Calculated properties

monoclinic ordered In0.75Ga0.25Se (Cm), +2.4% uniaxial strain parallel to [010] by PET-OMat-S+D3(BJ) (machine-learned potential) (remark: without LO-TO splitting) => highest optical phonon frequency at Γ 248 1/cm
rhombohedral LaY2ScO6 (R3) by GGA-PBE => atomic volume 14 Å³ per atom
calcite-type nitrate of soda, (0001) biaxial strain, ε_∥ = +2.4%, ε_⊥ = 0 by GLLB-SC => computed bandgap 5.7 eV
rhombohedral BiAlO3 (R3m), ε_biax = -3% in the (0001) plane by GLLB-SC => conduction-band effective mass 0.35 m₀
tetragonal ordered Ge0.25Si0.75 (P-4m2) by GGA-PBE (remark: without LO-TO splitting) => highest optical phonon frequency at Γ 478 1/cm [experimental value: Ge0.25Si0.75 (diamond-type random alloy, Fd-3m): highest zone-centre phonon = 502 cm⁻¹ (film, 300 K, Raman scattering)]
CsPbFBr2 (P4/mmm), -2.25% uniaxial strain along [110] by rev-vdW-DF2 => atomic volume 36 Å³ per atom
Li2CaSiO4 (P3121) by PBE0@PBE => computed minimum direct band gap 7.685 eV
tetragonal BaAl2ZrO6 (I-42m) by MACE-MPA-0+D3(BJ) (machine-learned potential) (remark: without LO-TO splitting) => highest optical phonon frequency at Γ 686 1/cm
tetragonal TaW2Nb2 (I4/mmm) by MACE-MPA-0 (machine-learned potential) => bulk modulus K 252 GPa
orthorhombic K2NaGaP2 (Ibam), +3% uniaxial strain parallel to [010] by HSE06@PBE => computed bandgap 1.9 eV
orthorhombic YVCoAu (Amm2), under 5 GPa pressure by SevenNet-0 (machine-learned potential) => atomic volume 18 Å³ per atom
rhombohedral K2TaNbO6 (R3m) by PET-OMat-S (machine-learned potential) => atomic volume 13 Å³ per atom
hexagonal In3Br2I (P-6m2) by GGA-PBEsol => minimum optical phonon frequency ω_min at the Γ point (imaginary modes negative) 37.20 1/cm
GePb5C5Sn (Cm) by MACE-MPA-0 (machine-learned potential) => bulk modulus K 76 GPa
trigonal V2SSe2 (P-3m1) by PBE+D3(BJ) => atomic volume 23 Å³ per atom
orthorhombic ordered Ge0.5Si0.5O2 (Cmmm), ε_biax = +1% in the (001) plane by GW (G0W0 from PBE) => computed minimum direct band gap 5.203 eV
cubic Zr4Co7Ge6 (Im-3m), (001) biaxial strain, ε_∥ = +1.6%, ε_⊥ = 0 by PET-OMat-S (machine-learned potential) => strain energy E_s 8.551 meV per atom, half-trace of the in-plane stress tensor (compression negative) 5.713 GPa
trigonal ordered PtS1.4Se0.6 (P3m1), -1.6% uniaxial strain parallel to [1-100] by rev-vdW-DF2 (remark: doubtful: the gap is so narrow that the bands may be crossed or inverted) => computed bandgap 0.1 eV
trigonal zinc silicon diphosphide (P3m1) by GGA-PBEsol => density of states within about 0.2 eV of the Fermi energy 0.233 states/eV per atom, mean magnitude of the group velocity on the Fermi surface 3.813 10⁵ m/s
trigonal ordered In0.5Al0.5N (P3m1) by SevenNet-0 (machine-learned potential) => atomic volume 13 Å³ per atom
cubic zinc monoxide (F-43m) by GW (G0W0 from PBE) => computed minimum direct band gap 1.925 eV [experimental value: band gap = 3.27 eV (zinc blende)]
trigonal ordered Cd0.5Hg0.5Se (P3m1), +1.2% uniaxial strain parallel to [1-100] by PET-OMAD-S (machine-learned potential) => strain energy E_s 0.506 meV per atom, tension-positive uniaxial stress 0.474 GPa
rutile titanium(IV) oxide by Buckingham (force field) => atomic volume 10 Å³ per atom [experimental value: volume = 10.39 Å³/atom (diffraction)]
In3Al3P5As (Pmm2) by GGA-PBE => hole eff. mass (directional harmonic avg.) 0.259 m₀